At the DFT (PBEsol) level, Li at the Ga position (5-fold site) in Sr2MgGa3Al4 in C222, #21 (1 in every 9 substituted) shows a DOS within ~0.4 eV of EF of 0.299 states/eV per atom.
According to WC, the (110) surface of Be2SeTe in I-42d (7.6 Å film) has a CBM depth below vacuum of 2.0 eV.
At the M06-HF level, Zn substituting for Cd in CdHgS2 in I-42d (1 in 8) shows a calculated maximum gap around the Fermi energy of 5.791 eV and a calculated energy separation between the highest filled and lowest empty states of 5.791 eV.
Experimentally, Co3Se4 (C2/m) has a volume of 16.29 Å³/atom (diffraction). At the r2SCAN meta-GGA level, Co3Se4 in C2/m, #12 shows a volume per atom of 17 Å³/atom.
At the MACE-MPA-0 (machine-learned potential) level, SrPdNiZn in R3m, #160 (remark: without LO-TO splitting) shows a highest phonon wavenumber at q = 0 (without LO–TO splitting) of 199 cm^-1.
At the r²SCAN+rVV10 level, Se at the S position (site 1 of 2) in CdS in Pmmn, #59 (1 in every 12 substituted) shows a substitution energy E_sub of 0.3 eV.
According to DFT-LDA, a (101) slab of RhGa4 in P-421c, #114 (7.9 Å thick) (remark: doubtful: it includes the strain energy of another functional's geometry) has a specific surface energy of 0.7 J/m2.
At the DFT (PBEsol) level, a (100) slab of LuHOSe in P21/m, #11 (15.2 Å thick) shows a specific surface energy of 0.5 J/m2.
At the DFT (PBEsol) level, Ti2NiPtGe2 in P-4m2 shows a bulk modulus B0 of 163 GPa.
According to MACE-MPA-0 (machine-learned potential), VPd2NiGe2 in P-4m2, #115 (remark: doubtful: the cell is unstable against strain in DFT) has a bulk modulus B0 of 134 GPa.
According to HSE06 hybrid DFT, a neutral P antisite on the Ga site (site 1 of 4) in InGa3P3As in Cm, #8 (32-atom supercell, elemental reference states) (remark: doubtful: it includes the strain energy of another functional's geometry) has an E_f of 3.1 eV.
At the DFT (PBEsol) level, a (11-20) thin film of KCuCl2 (thickness ≈ 10 Å, indices referred to the ordered cell, Rb substituted for the outermost K) shows a mean nearest-neighbour (NN) spacing of 2.336 Å, a thickness between the outermost atoms of 7.518 Å and a minimum distance d_min from a substitution site to any atom in the rest of the slab of 3.159 Å.
According to AM05, a neutral Sr interstitial in Sr3Pd4Sb4 in Pmmm (33-atom cell, from the pure elements) (remark: doubtful: it includes the strain energy of another functional's geometry) has an E_f of 0.4 eV.
According to HSE06 hybrid DFT, Mg substituting for Ga (site 4 of 4) in Ga4BNP4 in R3m (1 in 12) has a calculated maximum gap around the Fermi energy of 1.565 eV and a calculated energy separation between the highest filled and lowest empty states of 0.000 eV.
At the r2SCAN meta-GGA level, a neutral Pt vacancy in MgPt2Al in I4/mmm, #139 (32-atom supercell, elemental reference states) shows an E_f of 2.1 eV.
At the DFT-LDA level, I at the Se position (site 3 of 4) in Pb2SnSe3 in P2/m, #10 (1 in every 12 substituted) (remark: doubtful: it includes the strain energy of another functional's geometry) shows a substitution energy E_sub of 0.2 eV.
At the HSE06 hybrid DFT level, In at the Al position (site 1 of 3) in TiRu6Al5 in C2/m, #12 (1 in every 15 substituted) shows a DOS within ~0.4 eV of EF of 0.545 states/eV per atom.
According to HSE06 hybrid DFT, a neutral Nb-on-Ta antisite in TaNbW6 in P4/mmm (32-atom cell) has a DOS within ~0.4 eV of EF of 0.337 states/eV per atom.
At the DFT (PBEsol) level, a (100) slab of LaAu3As2 in P-1, #2 (8.4 Å thick) shows a WF of 3.7 eV.
At the DFT-LDA level, a (11-20) slab of CaMgCu2P2 in P-3m1, #164 (3.9 Å thick) shows a CBM depth below vacuum of 4.0 eV.
At the DFT (PBEsol) level, N at the O position (4-fold site) in BaCaRu2O8 in P-1, #2 (1 in every 24 substituted) shows a substitution energy E_sub of 2.6 eV.
At the HSE06 hybrid DFT level, Sr3In2Sn2 in Immm, #71 (remark: doubtful: it includes the strain energy of another functional's geometry) shows a formation energy per atom of -0.6 eV atom⁻¹.
According to PET-OMat-S (machine-learned potential), Mn2FeCo5Ni12 in Pm, #6 has a volume per atom of 11 Å³/atom.
At the DFT (PBEsol) level, CoPSe in Pca21 shows a formation energy per atom of -0.6 eV atom⁻¹.